1. CaCu4As2 (R-3m): r2SCAN+SOC atomic volume 16 Å3/atom
2. cubic Rb2NaScCl6 (Fm-3m, #225): PET-OMat-S+D3(BJ) (machine-learned potential) atomic volume 28 Å3/atom
3. tetragonal ZrPd2Ag (I4/mmm, #139): r2SCAN-L atomic volume 17 Å3/atom
4. Hf2CSn MAX phase: DFT (r2SCAN) atomic volume 17 Å3/atom
5. hexagonal TiWN2 (P-6m2, #187): r2SCAN+SOC atomic volume 11 Å3/atom
6. tetragonal AgCuHgGeTe4 (I-4, #82): DFT (r2SCAN) atomic volume 30 Å3/atom
7. trigonal Nb5TiCN5 (P3m1, #156): PET-OMat-S (machine-learned potential) atomic volume 11 Å3/atom
8. tetragonal GaAl2As3 (I-4m2, #119), -1.2% biaxial strain in the (110) plane: PET-OMAD-S (machine-learned potential) atomic volume 23 Å3/atom
9. monoclinic Ni5PtB6 (Cm, #8): hybrid DFT (HSE06) atomic volume 9 Å3/atom
10. rhombohedral ordered Si0.5Ge0.3Sn0.2 (R3m, #160), at 2 GPa: hybrid DFT (HSE06) atomic volume 23 Å3/atom
11. cubic TiIr7 (Fm-3m, #225): GFN1-xTB (tight binding) atomic volume 15 Å3/atom
12. monoclinic Ta2CdCl6 (C2/m, #12): r2SCAN+D3(BJ) atomic volume 23 Å3/atom
13. monoclinic Cu2ZrTe3 (C2/m, #12), at 4 GPa: DFT (r2SCAN) atomic volume 24 Å3/atom
14. rock-salt cadmium sulphide (Fm-3m, #225), +1% uniaxial strain along [110]: DFT (r2SCAN) atomic volume 20 Å3/atom [expt.: unstrained CdS (F-43m): volume 24.81 Å³/atom (diffraction)]
15. monoclinic LiCuIn2TeSe3 (Cm, #8): DFT (PBEsol) atomic volume 26 Å3/atom
16. orthorhombic MoAl2 (Cmcm, #63): LAK atomic volume 15 Å3/atom
17. 1T-tin(IV) selenide (P-3m1, #164): rVV10 atomic volume 27 Å3/atom [expt.: volume 25.73 Å³/atom (diffraction)]
18. tetragonal BSi2As (I-42d, #122), +1.5% biaxial strain in the (001) plane: optB86b-vdW atomic volume 17 Å3/atom
19. orthorhombic ordered CdSe0.6Te0.4 (Imm2, #44), +1.6% biaxial strain in the (010) plane: PET-OMAD-S+D3(BJ) (machine-learned potential) atomic volume 30 Å3/atom
20. monoclinic Ag5InO4 (P2/m, #10): DFT (r2SCAN) atomic volume 14 Å3/atom
21. V2GaC MAX phase, +1.5% biaxial strain in the (0001) plane: hybrid DFT (HSE06) atomic volume 12 Å3/atom
22. tetragonal RuCu2Al4 (I4/mmm, #139): DFT-LDA atomic volume 14 Å3/atom
23. hexagonal iron germanide (P6/mmm, #191), -1.2% uniaxial strain along [1-100]: r2SCAN+rVV10 atomic volume 14 Å3/atom [expt.: unstrained FeGe (P213): volume 12.89 Å³/atom (diffraction)]
24. rhombohedral BAl3Sb4 (R3m, #160): DFT (PBEsol) atomic volume 26 Å3/atom
25. hexagonal Zr4SnPN2 (P-6m2, #187): vdW-DF3-opt1 atomic volume 16 Å3/atom
26. monoclinic InHgBi2As2 (Pm, #6): optPBE-vdW atomic volume 29 Å3/atom
27. trigonal La2AgGa3 (P3m1, #156), at 1.5 GPa: OFR2 atomic volume 23 Å3/atom
28. AlB2N3 (P3m1), at 1.5 GPa: r2SCAN0 atomic volume 7 Å3/atom
29. triclinic ordered Ba1.5Sr0.5N2I (P1, #1): hybrid DFT (HSE06) atomic volume 26 Å3/atom
30. trigonal B2Al4AsSb5 (P3m1, #156): TPSS atomic volume 25 Å3/atom
31. tetragonal CuInSiTe4 (I-4, #82): MS0 atomic volume 31 Å3/atom
32. orthorhombic Rh5Pb3 (Cmmm, #65): hybrid DFT (HSE06) atomic volume 17 Å3/atom